DFT results

We ran DFT (LDA) on NiAl2 (space group P-3m1) (+1% biaxial strain in the (0001) plane) and found that its calculated VBM–CBM gap is 0.0 eV.

When ordered K0.5Na0.5ZnF3 (space group Fm-3m) is calculated with DFT-PBE, the calculated direct band gap is 3.453 eV.

When MgAg2La (space group Fm-3m) is calculated with DFT-PBE (remark: without LO-TO splitting), the ω_max(Γ) is 166 cm^-1.

When SiO2 (space group I41/amd) is calculated with optB88-vdW, the CBM effective mass is 0.42 mₑ. Experiment gives SiO2 (amorphous) an electron mass of 0.5 m_e (film, tunnelling effective mass, thermally grown thin oxide, Fowler-Nordheim tunnelling).

We ran DFT (r2SCAN) on Rb2MnSnO3 (space group Pnma) and found that its largest on-site spin moment is 4.340 μB.

We ran DFT-PBE on ordered Sc0.8Al0.2N (space group C2/m) (remark: doubtful: it includes the strain energy of another functional's geometry) and found that its E_form is -1.9 eV per atom.

We ran PET-OMat-S (machine-learned potential) on In2AlN3 (space group P3m1) and found that its bulk modulus is 136 GPa.

When PdAu2In3 (space group Cmmm) (-3% biaxial strain in the (100) plane) is calculated with DFT (r2SCAN), the longest In–neighbour distance in the first coordination sphere is 3.299 angstrom and the strain perpendicular to the (100) plane is 3.061 %.

When Sc4N3F3 (space group C2) is calculated with DFT-PBEsol, the density is 3.655 g/cm³, the mean NN distance is 2.067 angstrom, the lattice constant a is 10.13 angstrom, the unit-cell edge length b is 5.103 angstrom, the lattice parameter c is 5.658 angstrom and the conventional unit-cell parameter β is 120.0 degrees.

We ran DFT-PBE on W5Mo2 (space group I4/mmm) ((001) in-plane biaxial strain of +2.4%, no out-of-plane cell relaxation) and found that its mean NN distance is 2.796 angstrom, its smallest first-neighbour distance of tungsten is 2.795 angstrom and its longest W–neighbour distance in the first coordination sphere is 2.800 angstrom.

We ran PET-MAD-S 1.6 (machine-learned potential) on Ca4ZnBi (space group P4mm) and found that its C44 is 19.51 GPa, its ν_VRH is 0.231, its longitudinal wave speed c_L in a polycrystal is 3.697 km s⁻¹, its polycrystalline transverse sound velocity is 2.186 km s⁻¹ and its Θ_D (elastic) is 226.8 K.

When GaAlP2 (space group P-4m2) (-0.8% biaxial strain in the (100) plane) is calculated with DFT-PBEsol (remark: without LO-TO splitting), the ω_max(Γ) is 442 cm^-1.

We ran Stillinger-Weber (force field) on ordered Cd0.25Hg0.5Zn0.25S (space group Amm2) (under biaxial strain of +3% in the (100) plane) and found that its E_strain is 15.75 meV per atom and its half-trace of the in-plane stress tensor (compression negative) is 3.482 GPa.

When Sb3Se2S (space group P-3m1) (in the unit cell of Bi3Se2S) is calculated with DFT-PBEsol, the mean NN distance is 2.962 angstrom and the average of the 6 shortest interatomic distances from the Sb site is 2.995 angstrom.

When FeMn7C2 (space group P4/mmm) is calculated with DFT-PBEsol (remark: doubtful), the density of states at the Fermi level is 0.877 states/eV per atom, the spin polarization near E_F is 57.44 % and the largest on-site spin moment is 2.911 μB.

When YPt2AlP (space group P4/nmm) is calculated with DFT (r2SCAN), the calculated VBM–CBM gap is 0.0 eV.

We ran SCAN on rock salt ScS (space group Fm-3m) ((001) in-plane biaxial strain of +2%, no out-of-plane cell relaxation) and found that its calculated VBM–CBM gap is 0.0 eV. As measured, unstrained ScS (Fm-3m) has a band gap of 0 eV (metallic, no gap).

We ran DFT-PBE on ordered Mg0.5Zn0.5Si0.5Ge0.5O3 (space group R3) (under biaxial strain of -3% in the (0001) plane) and found that its half-trace of the in-plane stress tensor (compression negative) is -15.52 GPa.

We ran DFT (r2SCAN) on a freestanding sheet of TiF3 (in-plane strain: -1%, biaxial) and found that its electron affinity is 4.7 eV.

We ran MS2 on defect chalcopyrite HgGa2Se4 (space group I-4) (+1.5% uniaxial strain along [001]) and found that its CBM effective mass is 0.13 mₑ.

We ran rigid-ion Morse (force field) on t-ZrO2 (at a pressure of 7.5 GPa) (remark: doubtful: this method may have relaxed the cell to another structure than the given one) and found that its volume is 11 Å³/atom. Experiment gives ZrO2 (P42/nmc) at ambient pressure a volume of 11.16 Å³/atom (diffraction).

When ordered Sn0.125Si0.875 (space group P-43m) (under biaxial strain of +1% in the (001) plane) is calculated with DFT (LDA), the wavenumber of the lowest-lying optical phonon at the Brillouin zone centre (negative if imaginary) is 94.20 cm^-1.

When ordered In0.25Al0.75P0.5As0.5 (space group R3m) (at a pressure of 4 GPa) is calculated with PBE+D3, the CBM effective mass is 0.33 mₑ.

We ran WC on AuCuI2 (space group P3m1) and found that its bulk modulus is 40 GPa.